{"compound": "BaBrI", "space_group": "F4̄3m, no. 216", "method": "PBE+D3", "remark": "without LO-TO splitting", "highest optical phonon frequency at Γ [cm^-1]": 93}
{"compound": "Hf₃TiC₄ (hafnium titanium carbide)", "space_group": "Pmmm, no. 47", "method": "PET-OMAD-S (machine-learned potential)", "remark": "without LO-TO splitting", "highest optical phonon frequency at Γ [cm^-1]": 696}
{"compound": "Pb₂MgSe₂Te", "space_group": "P3̄m1, no. 164", "system": "[0001] axis strained uniaxially by +2.4%", "method": "PET-MAD-S 1.6 (machine-learned potential)", "remark": "without LO-TO splitting", "highest optical phonon frequency at Γ [cm^-1]": 220}
{"compound": "yttrium disilicide", "space_group": "P6/mmm, no. 191", "system": "+3% equibiaxial strain in (0001)", "method": "GGA-PBEsol", "remark": "without LO-TO splitting", "highest optical phonon frequency at Γ [cm^-1]": 349}
{"compound": "PbZrO3", "space_group": "Amm2", "system": "+1.5% biaxial strain in the (100) plane", "method": "PET-MAD-S 1.6 (machine-learned potential)", "remark": "without LO-TO splitting", "highest optical phonon frequency at Γ [cm^-1]": 547}
{"compound": "carbon dioxide", "space_group": "C222₁, no. 20", "expt.": "CO2 (alpha-CO2 (cubic), Pa-3): highest zone-centre phonon = 2344 cm⁻¹ (film, 65 K, infrared transmission spectroscopy)", "method": "PET-OMAD-S (machine-learned potential)", "remark": "without LO-TO splitting", "highest optical phonon frequency at Γ [cm^-1]": 1234}
{"compound": "wurtzite mercuric sulfide", "system": "uniaxial strain ∥ [112̄0]: -3.6%, transverse dimensions constant", "expt.": "unstrained HgS (P3121): highest zone-centre phonon = 342 cm⁻¹ (Raman and infrared spectroscopy)", "method": "GGA-PBE", "remark": "without LO-TO splitting", "highest optical phonon frequency at Γ [cm^-1]": 281}
{"compound": "Zn4S3Se", "space_group": "Pm", "method": "GGA-PBEsol", "remark": "without LO-TO splitting", "highest optical phonon frequency at Γ [cm^-1]": 333}
{"compound": "ScAlN₂ (scandium aluminum nitride)", "space_group": "P4/mmm, no. 123", "system": "-0.8% equibiaxial strain in (110)", "method": "GGA-PBEsol", "remark": "without LO-TO splitting", "highest optical phonon frequency at Γ [cm^-1]": 649}
{"compound": "platinum(IV) sulfide", "space_group": "P3̄m1, no. 164", "expt.": "PtS2 (P-3m1): highest zone-centre phonon = 343 cm⁻¹ (film, Raman)", "method": "rev-vdW-DF2", "remark": "without LO-TO splitting", "highest optical phonon frequency at Γ [cm^-1]": 329}
{"compound": "GeSiO4", "space_group": "Cmmm", "system": "+1.2% uniaxial strain along [001]", "method": "rigid-ion Morse (force field)", "remark": "without LO-TO splitting", "highest optical phonon frequency at Γ [cm^-1]": 999}
{"compound": "TaNbC₂ (tantalum niobium carbide)", "space_group": "P6̄m2, no. 187", "system": "+1.6% equibiaxial strain in (0001)", "method": "r²SCAN", "remark": "without LO-TO splitting", "highest optical phonon frequency at Γ [cm^-1]": 689}
{"compound": "MgYAuPb", "space_group": "F-43m", "system": "+2% biaxial strain in the (001) plane", "method": "SevenNet-0 (machine-learned potential)", "remark": "without LO-TO splitting", "highest optical phonon frequency at Γ [cm^-1]": 183}
{"compound": "InGaPAs", "space_group": "P3m1, no. 156", "system": "under an applied pressure of 3 GPa", "method": "GFN1-xTB (tight binding)", "remark": "without LO-TO splitting", "highest optical phonon frequency at Γ [cm^-1]": 341}
{"compound": "CuPt-ordered InGaSb₂", "space_group": "R3m, no. 160", "method": "GGA-PBE", "remark": "without LO-TO splitting", "highest optical phonon frequency at Γ [cm^-1]": 197}
{"compound": "PbZnTe₂ (lead zinc telluride)", "space_group": "R3̄m, no. 166", "method": "PET-OMAD-S (machine-learned potential)", "remark": "without LO-TO splitting", "highest optical phonon frequency at Γ [cm^-1]": 120}
{"compound": "tungsten phosphide", "space_group": "P6̄m2, no. 187", "system": "cell parameters taken from NbP", "method": "r²SCAN", "remark": "without LO-TO splitting", "highest optical phonon frequency at Γ [cm^-1]": 345}
{"compound": "Mg2STe", "space_group": "P63mc", "method": "PBEsol+D3(BJ)", "remark": "without LO-TO splitting", "highest optical phonon frequency at Γ [cm^-1]": 396}
{"compound": "In₂GaPAs₂", "space_group": "Imm2, no. 44", "system": "+0.5% equibiaxial strain in (100)", "method": "MACE-MPA-0 (machine-learned potential)", "remark": "without LO-TO splitting", "highest optical phonon frequency at Γ [cm^-1]": 305}
{"compound": "MgZnTe₂ (magnesium zinc telluride)", "space_group": "P3m1, no. 156", "method": "GGA-PBE", "remark": "without LO-TO splitting", "highest optical phonon frequency at Γ [cm^-1]": 274}
{"compound": "Ga5NP4", "space_group": "R3m", "method": "GFN1-xTB (tight binding)", "remark": "without LO-TO splitting", "highest optical phonon frequency at Γ [cm^-1]": 432}
{"compound": "ZrGeSi₄N₈", "space_group": "Pm, no. 6", "method": "GFN1-xTB (tight binding)", "remark": "without LO-TO splitting", "highest optical phonon frequency at Γ [cm^-1]": 996}
{"compound": "CdHg₂Zn₂Te₅ (cadmium mercury zinc telluride)", "space_group": "Imm2, no. 44", "system": "[100] axis strained uniaxially by +0.75%", "method": "PET-OMAD-S+D3(BJ) (machine-learned potential)", "remark": "without LO-TO splitting", "highest optical phonon frequency at Γ [cm^-1]": 190}
{"compound": "indium(III) nitride", "space_group": "F4̄3m, no. 216", "expt.": "InN (F-43m): highest zone-centre phonon = 457 cm⁻¹ (film, Raman scattering)", "method": "GFN1-xTB (tight binding)", "remark": "without LO-TO splitting", "highest optical phonon frequency at Γ [cm^-1]": 425}
{"compound": "hafnium titanate", "space_group": "I4̄m2, no. 119", "system": "under an applied pressure of 10 GPa", "method": "GGA-PBE", "remark": "without LO-TO splitting", "highest optical phonon frequency at Γ [cm^-1]": 712}
{"compound": "Ca₂SnSb (calcium tin antimonide)", "space_group": "Amm2, no. 38", "method": "PET-OMAD-S (machine-learned potential)", "remark": "without LO-TO splitting", "highest optical phonon frequency at Γ [cm^-1]": 196}
{"compound": "Cs₂IBr", "space_group": "Fm3̄m, no. 225", "system": "+1.6% (001) biaxial strain, out-of-plane dimension fixed", "method": "SevenNet-0 (machine-learned potential)", "remark": "without LO-TO splitting", "highest optical phonon frequency at Γ [cm^-1]": 55}
{"compound": "Zn₃InAlO₆ (zinc indium aluminum oxide)", "space_group": "R3m, no. 160", "system": "uniaxial strain ∥ [0001]: +2%, transverse dimensions constant", "method": "PET-MAD-S 1.6 (machine-learned potential)", "remark": "without LO-TO splitting", "highest optical phonon frequency at Γ [cm^-1]": 685}
{"compound": "pyrite iron(II) disulfide", "expt.": "highest zone-centre phonon = 430 cm⁻¹ (pyrite, cubic, single crystal, 300 K, micro-Raman)", "method": "MACE-MPA-0 (machine-learned potential)", "remark": "without LO-TO splitting", "highest optical phonon frequency at Γ [cm^-1]": 387}
{"compound": "alpha-lithium aluminum oxide", "space_group": "R3̄m, no. 166", "method": "vdW-DF-C09", "remark": "without LO-TO splitting", "highest optical phonon frequency at Γ [cm^-1]": 723}
{"compound": "Ti₂CTe₂", "space_group": "I4/mmm, no. 139", "method": "rVV10", "remark": "without LO-TO splitting", "highest optical phonon frequency at Γ [cm^-1]": 529}
{"compound": "CdZn2Te3", "space_group": "P3m1", "system": "+2% uniaxial strain along [1-100], other dimensions held", "method": "GGA-PBE", "remark": "without LO-TO splitting", "highest optical phonon frequency at Γ [cm^-1]": 173}